Simulation summary

Calculations on LaPdSi in I4$_{1}$md with HSE06 (remark: doubtful: it includes the strain energy of another functional's geometry) yield an E$_{form}$ of -1.06 eV atom⁻¹.

With r2SCAN, we obtain for AlS in Pnnm an E$_{form}$ of -0.99 eV atom⁻¹.

Calculations on Y$_{5}$PtZn$_{4}$ in P4/mmm with PBEsol yield an E$_{form}$ of -0.53 eV atom⁻¹.

Calculations on CaSiO$_{3}$ in Cmcm with LDA (remark: doubtful: it includes the strain energy of another functional's geometry) yield an E$_{form}$ of -3.25 eV atom⁻¹. Experimentally, CaSiO3 (P-1) has a formation enthalpy of -1635 kJ/mol (298 K, Kubaschewski's thermochemical tables).

With PET-OMat-S (machine-learned potential), we obtain for InGa$_{4}$N$_{4}$Sb in Cm an E$_{form}$ of -0.11 eV atom⁻¹.

With LDA, we obtain for Ca$_{2}$Ir$_{2}$In in P4/mbm (remark: doubtful: it includes the strain energy of another functional's geometry) an E$_{form}$ of -0.38 eV atom⁻¹.

With PBEsol, we obtain for Ti$_{2}$Mo$_{6}$Al in C2/m an E$_{form}$ of -0.13 eV atom⁻¹.

Calculations on Ta$_{5}$Nb$_{2}$C$_{7}$ in R$\bar{3}$m with r2SCAN+SOC yield an E$_{form}$ of -0.73 eV atom⁻¹.

With HSE06, we obtain for HgSnS in P3m1 (remark: doubtful: it includes the strain energy of another functional's geometry) an E$_{form}$ of -0.17 eV atom⁻¹.

With PBEsol, we obtain for YAsO$_{4}$ in P6$_{2}$22 an E$_{form}$ of -2.19 eV atom⁻¹.

Calculations on In$_{5}$Ga$_{2}$As$_{7}$ in R3m with r2SCAN yield an E$_{form}$ of -0.38 eV atom⁻¹.

Calculations on SrMgAg$_{5}$ in I$\bar{4}$m2 with r2SCAN yield an E$_{form}$ of -0.20 eV atom⁻¹.

With HSE06, we obtain for Mn$_{3}$Co$_{4}$Ga in I4/mmm (remark: doubtful: it includes the strain energy of another functional's geometry) an E$_{form}$ of -0.04 eV atom⁻¹.

Calculations on Hf$_{2}$Si in P$\bar{6}$2m with r2SCAN+SOC yield an E$_{form}$ of -0.72 eV atom⁻¹. Measurements on Hf2Si (I4/mcm) find a formation enthalpy of -190 kJ/mol (298 K).

Calculations on C40 VSi$_{2}$ in P6$_{2}$22 with OFR2 (remark: doubtful: it includes the strain energy of another functional's geometry) yield an E$_{form}$ of -0.44 eV atom⁻¹. In the lab, it shows a formation enthalpy of -30 kcal/mol (298 K).

With PBEsol, we obtain for LuB$_{2}$C in Pbam an E$_{form}$ of -0.60 eV atom⁻¹.

With PET-MAD-S 1.6 (machine-learned potential), we obtain for Pd5Ag3 in Fmmm an E$_{form}$ of -0.02 eV atom⁻¹.

Calculations on Cd2SnGeP4 in I-4 with MS0 (remark: doubtful: it includes the strain energy of another functional's geometry) yield an E$_{form}$ of -0.10 eV atom⁻¹.

Calculations on HfSnS$_{4}$ in Imma with PBEsol yield an E$_{form}$ of -0.95 eV atom⁻¹.

With SevenNet-l3i5 (machine-learned potential), we obtain for ordered HfS$_{1.25}$Se$_{0.25}$Te$_{0.5}$ in Pm (remark: doubtful: it includes the strain energy of another functional's geometry) an E$_{form}$ of -1.36 eV atom⁻¹.

Calculations on ordered RbKCdSn$_{0.5}$Si$_{0.5}$ in Amm2 with r2SCAN yield an E$_{form}$ of -0.18 eV atom⁻¹.

Calculations on SrPd$_{4}$In$_{6}$ in I$\bar{4}$2m with HSE06 (remark: doubtful: it includes the strain energy of another functional's geometry) yield an E$_{form}$ of -0.65 eV atom⁻¹.

Calculations on SrZnOTe in P6$_{3}$mc with r2SCAN yield an E$_{form}$ of -1.83 eV atom⁻¹.

With SevenNet-0+D3(BJ) (machine-learned potential), we obtain for Ta3VN4 in P-6m2 an E$_{form}$ of -1.07 eV atom⁻¹.